formula  space group  case  theory  remark  result  measured
Cs<sub>2</sub>IrClBr<sub>5</sub>  I4mm  neutral Br vacancy (V<sub>Br</sub>) (site 1 of 2), 36-atom supercell, elemental reference states  LDA  doubtful: it includes the strain energy of another functional's geometry  E<sub>form</sub> 2.39 eV  -
Ag<sub>7</sub>Cu<sub>2</sub>  C2/m  (1 0 0) slab, 17.3-Å-thick slab  HSE06  -  average DOS within approximately ±0.2 eV of the Fermi level 0.234 states/eV per atom  -
Mg<sub>3</sub>Y<sub>2</sub>Au<sub>4</sub>  P-3m1  (10-10) slab, 8.2-Å-thick slab  r²SCAN  -  γ<sub>surf</sub> 1.07 J/m2  -
Mg2TiPd9  P4/mmm  W substituting for Ti, 1 in 4  r²SCAN  -  lattice parameter along the a axis 3.916 Å; c-axis lattice parameter 11.79 Å; average bond length at the dopant site (12 nearest neighbors) 2.723 Å; change in average atomic volume 0.029 %  -
Pt<sub>5</sub>InBi  P4/mmm  substitutional Sb impurity at the Bi site (Sb<sub>Bi</sub>), 1 in every 4 substituted  LDA  -  average DOS within approximately ±0.4 eV of the Fermi level 0.364 states/eV per atom  -
Cu<sub>5</sub>Al<sub>2</sub>  R-3m  -  PBEsol  -  lowest zone-center optical phonon frequency (negative if imaginary) 57.09 1/cm  -
cubic Hf3N4  I-43d  Ni substituting for Hf, 1 in 12  optB88-vdW  doubtful: the moment doesn't fit the electron count, so bands are partly filled on this k-mesh  net spin magnetization integrated over the cell 1.252 Bohr magnetons; maximum local spin moment 0.659 Bohr magnetons  -
Sr4Zn  Pm-3m  Al substituting for Zn, 1 in 8  BEEF-vdW  -  average DOS within approximately ±0.4 eV of the Fermi level 1.344 states/eV per atom  -
HfTiMoCu  P4mm  neutral Hf vacancy (V<sub>Hf</sub>), 32-atom supercell, elemental reference states  r²SCAN  -  E<sub>form</sub> 3.44 eV  -
CdGaNO  Pca2<sub>1</sub>  -  optB86b-vdW  -  calculated electronic band gap 0.58 eV  -
WSTe  F-43m  (0 0 1) slab, 10.2-Å-thick slab  r²SCAN  -  work function Φ 4.76 eV  -
HoAu<sub>2</sub>Si<sub>2</sub>  I4/mmm  (1 0 0) slab, 4.2-Å-thick slab  PBEsol  -  average DOS within approximately ±0.2 eV of the Fermi level 1.811 states/eV per atom; spin polarization P close to the Fermi level -75.63 %; maximum local spin moment 3.480 Bohr magnetons  -
Nb<sub>14</sub>WFe  P4/mmm  neutral Nb vacancy (V<sub>Nb</sub>) (site 2 of 5), 32-atom supercell  HSE06  -  average DOS within approximately ±0.4 eV of the Fermi level 0.830 states/eV per atom  -
CaS2C2O6F6  R-3  sheet, 2 layers  rVV10  -  average electron effective mass 0.68 m_0  -
RhInBi  F-43m  substitutional Ir impurity at the Rh site (Ir<sub>Rh</sub>), 1 in every 8 substituted  r²SCAN  -  ΔE<sub>sub</sub> 0.53 eV  -
RuBiPb  Fdd2  -  WC  -  formation energy per atom 0.30 eV/atom  -
UPd2Al3  P6/mmm  -  PBEsol  not the ground state  lattice parameter along the a axis 5.312 Å; c-axis lattice parameter 4.187 Å  a = 5.365, c = 4.184 Å
half-Heusler MnIrSn  -  -  HSE06  -  average volume per atom 19.7 Å³/atom  volume = 19.69 Å³/atom (diffraction)
La<sub>2</sub>Pd<sub>3</sub>ZnSn<sub>4</sub>  C222  substitutional Sb impurity at the Sn site (Sb<sub>Sn</sub>) (site 1 of 3), 1 in every 12 substituted  PET-OMAD-S (machine-learned potential)  -  ΔE<sub>sub</sub> 0.03 eV  -
rutile GeO2  P42/mnm  (100) surface, 4.4 Å film  r²SCAN  -  E<sub>vac</sub> − E<sub>VBM</sub> 9.02 eV  -
ordered Cd<sub>0.5</sub>Zn<sub>0.5</sub>Se  C2  neutral Zn interstitial (Zn<sub>i</sub>), 36-atom supercell, elemental reference states  SCAN+rVV10  doubtful: it includes the strain energy of another functional's geometry  E<sub>form</sub> 2.32 eV  -
Ga<sub>2</sub>AlAs<sub>2</sub>Sb  Pm  neutral As vacancy (V<sub>As</sub>) (site 4 of 4), 24-atom supercell, elemental reference states  optPBE-vdW  -  E<sub>form</sub> 3.07 eV  -
In<sub>4</sub>Te<sub>2</sub>SeS  R3m  substitutional Al impurity at the In site (Al<sub>In</sub>) (site 1 of 4), 1 in every 16 substituted  r2SCAN+D3(BJ)-ATM+SOC  -  ΔE<sub>sub</sub> -0.10 eV  -
NbIr<sub>2</sub>  I4<sub>1</sub>/amd  (1 0 1) slab, 7.7-Å-thick slab  r²SCAN  -  average DOS within approximately ±0.2 eV of the Fermi level 0.742 states/eV per atom  -
TiNiSi  P-62m  neutral Ti vacancy, 27-atom cell, from the pure elements  HSE06  doubtful: it includes the strain energy of another functional's geometry  E<sub>form</sub> 3.17 eV  -
Ta<sub>2</sub>W<sub>2</sub>C<sub>3</sub>Si  C2/m  (0 1 0) slab, 4.6-Å-thick slab  PBEsol  -  average DOS within approximately ±0.2 eV of the Fermi level 0.550 states/eV per atom  -
TiTaN  P3m1  -  SCAN  doubtful: it includes the strain energy of another functional's geometry  formation energy per atom -1.25 eV/atom  -
ScAlN2  Pm  neutral N vacancy (site 5 of 8), 32-atom cell, from the pure elements  OFR2  doubtful: it includes the strain energy of another functional's geometry  E<sub>form</sub> 5.39 eV  -
Li<sub>3</sub>TbBi<sub>2</sub>  P-3m1  -  SevenNet-0 (machine-learned potential)  -  average volume per atom 23.1 Å³/atom  volume = 22.48 Å³/atom (200 K, diffraction)
Rb<sub>2</sub>WClBr<sub>5</sub>  I4mm  neutral Br vacancy (V<sub>Br</sub>) (site 1 of 2), 36-atom supercell, elemental reference states  rMS-RPBEl  doubtful: it includes the strain energy of another functional's geometry  E<sub>form</sub> 2.12 eV  -
Hf<sub>2</sub>IrRhCo<sub>2</sub>Ga<sub>2</sub>  P-4m2  -  PET-OMat-S (machine-learned potential)  -  average volume per atom 14.9 Å³/atom  -
Ca2MnPd7P3  I-4m2  neutral P interstitial, 26-atom cell  r²SCAN  -  average DOS within approximately ±0.4 eV of the Fermi level 0.409 states/eV per atom; spin polarization P close to the Fermi level 4.76 %; net spin magnetization integrated over the cell 9.322 Bohr magnetons; maximum local spin moment 4.224 Bohr magnetons  -